Calculated properties

Formula, Space group, Case, Theory, Remark, Theoretical E_gap [eV], lab value
wurtzite magnesium telluride, -, -, LAK, -, 3.23, "band gap = 3.49 eV (β, wurtzite, direct)"
beta-cadmium tellurite, -, -, LAK, -, 3.06, CdTeO3 (phase not stated): band gap = 3.9 eV (direct)
Li2EuGeS4, No. 121, -, r2SCAN0, -, 3.28, "optical gap = 2.54 eV (reported as an indirect gap, at an unstated temperature)"
AlH3, R-3c, -, optB88-vdW, -, 2.41, "optical gap = 3.72 eV (powder, UV-vis diffuse reflectance absorption edge)"
scheelite-type strontium molybdate(VI), -, on the r2SCAN structure, B3LYP, -, 5.56, -
inverse spinel ferrosoferric oxide, -, -, HSEsol, -, 0.61, -
KNb3O8, Cmcm, on the r2SCAN structure, PBEsol-1/2, -, 4.28, "optical gap = 3.06 eV (solid-state synthesis, photocatalyst powder)"
chalcopyrite silver gallium ditelluride, -, -, HSE06+D3, -, 1.38, band gap = 1.32 eV
paraelectric SbSI, Pnma, -, OFR2, -, 1.71, "optical gap = 1.95 eV (paraelectric, 300 K, optical absorption edge)"
GdCd4O(BO3)3, No. 8, on the r2SCAN structure, LAK, -, 2.82, -
CaAlSiN3 (calcium aluminum silicon nitride), No. 9, -, r2SCAN0, -, 5.77, "CaAlSiN3 (alloy, Cmc21): band gap = 5.0 eV"
caesium silver bismuth bromide double perovskite, -, on the r2SCAN+rVV10 structure, CAM-B3LYP, -, 4.56, "band gap = 2.05 eV (cubic double perovskite, powder, UV-Vis absorption)"
tetragonal CsAuI3 perovskite, No. 139, on the r2SCAN+rVV10 structure, QSGW, -, 1.21, band gap = 1.31 eV
MnSiO3, P21/c, -, HSE06+D3, D3 may have made this false, 4.26, -
Ag2PdO2, No. 71, -, r2SCAN+D4, -, 0.29, -
h-yttrium manganate, No. 185, -, LDA, -, 0.50, "optical gap = 1.35 eV (powder, absorption edge)"